First-principles data

[PBE+D3(BJ)] Sb₂Se₂Te in R3m, No. 160, under +2% of biaxial strain in the (0001) plane: lattice parameter a = 4.189 Å, unit-cell parameter c = 27.98 Å; vs experiment: unstrained Sb2Se2Te (R3m): a = 4.112, c = 29.495 Å (diffraction)
[PET-OMAD-S (machine-learned potential)] PdPtGe in P1, No. 1, Si replacing Ge (site 1 of 3), 1 in 9: substitution energy = -0.67 eV
[PBE+D3(BJ)] MoSSe in P6₃mc, No. 186: calculated minimum direct band gap = 1.577 eV
[DFT-PBEsol] Ga₃AsN₂ in I-4m2, No. 119: formation enthalpy = -0.25 eV per atom
[DFT-r2SCAN] PtIn₂ in Fm-3m, No. 225, Sn replacing In, 1 in 16: lattice parameter a = 6.412 Å, mean dopant–neighbour distance over the 4 closest atoms = 2.743 Å, relative variation of the volume per atom = 0.062 %
[SCAN] ε-FeSi in P213, (001) surface, 4.5 Å film (remark: doubtful): conduction band minimum below the vacuum level = 4.53 eV
[DFT-PBE] LuScPt2Bi2 in R3m: frequency of the lowest Γ-point optical mode (negative values denote imaginary frequencies) = 57.50 1/cm
[optB88-vdW] CoPtGeSi in Pmc2₁, No. 26: density of electronic states g(E) within roughly 0.2 eV on either side of the Fermi level = 0.253 states/eV per atom
[PET-OMat-S (machine-learned potential)] V4Co4Sn3Si in P-43m: V/N = 15.5 Å3/atom
[DFT-r2SCAN] tetragonal zirconium oxide sulfide: formation enthalpy = -2.79 eV per atom
[PBE+D3(BJ)] TiSnS₃Se in P3m1, No. 156, neutral S monovacancy (site 1 of 3), under +1.6% of biaxial strain in the (0001) plane, 24-atom cell, from the pure elements (remark: doubtful: the cells may differ in a second way, such as a distortion that only some of them made, so their differences needn't come from the stated change): E_form = 1.84 eV
[DFT-PBEsol] Hf₆FeGa₂ in P-62m, No. 189: density of electronic states g(E) within roughly 0.4 eV on either side of the Fermi level = 0.986 states/eV per atom
[PET-MAD-S 1.6 (machine-learned potential)] Li₂TaNbO₆ in R3, No. 146: mixing energy relative to LiTaO₃ and LiNbO₃ in the R3c structure = 2.081 meV per atom
[DFT-r2SCAN] K2BrI in P4/mmm, (110) surface, 14.8 Å film (remark: doubtful: it includes the strain energy of another functional's geometry): surface energy per unit area = 0.16 J/m^2
[MS2] r-boron nitride in R3m, No. 160 (remark: doubtful: it includes the strain energy of another functional's geometry): formation enthalpy = -1.34 eV per atom; vs experiment: formation enthalpy = -247.6 kJ/mol (r-BN (rhombohedral), 298 K, derived from measured w-BN to r-BN transformation enthalpy, transformation enthalpy calorimetry)
[DFT (LDA)] KHg2 in Imma (remark: doubtful: it includes the strain energy of another functional's geometry): formation enthalpy = -0.28 eV per atom; vs experiment: formation enthalpy = -20 kcal/mol (298 K)
[DFT-PBE] AgCuIn₄ in I422, No. 97 (remark: without LO-TO splitting): highest phonon wavenumber at q = 0 (without LO–TO splitting) = 159 1/cm
[DFT-r2SCAN] AgTlSe in Pnma, No. 62, (010) surface plane, 9.2 Å film: IP = 4.97 eV
[DFT-PBEsol] Pt₃Cd in Pm-3m, No. 221: density of electronic states g(E) within roughly 0.4 eV on either side of the Fermi level = 0.799 states/eV per atom
[revPBE] WMo in Cmmm, (100) surface, 9.4 Å film: density of electronic states g(E) within roughly 0.2 eV on either side of the Fermi level = 0.988 states/eV per atom
[rev-vdW-DF2] GeBiSbTe₄ in R3m, No. 160, two-dimensional crystal, 1 layer: IP = 5.26 eV
[DFT-PBEsol] Ti₃NbCN₃ in Cm, No. 8, (010) surface plane, 6.0 Å film: average nearest-neighbour interatomic distance = 2.011 Å, extent of the slab's atomic coordinates along the surface normal = 4.667 Å, minimum interatomic distance = 1.949 Å
[DFT-PBEsol] Ga₂Al₃As₅, slab cut parallel to the (100) plane, about 8 Å thick ({110} on the underlying cubic axes): IP = 5.24 eV
[DFT (LDA)] PbSi3CGe3 in Cm, (010) surface, 7.7 Å film: density of electronic states g(E) within roughly 0.2 eV on either side of the Fermi level = 0.283 states/eV per atom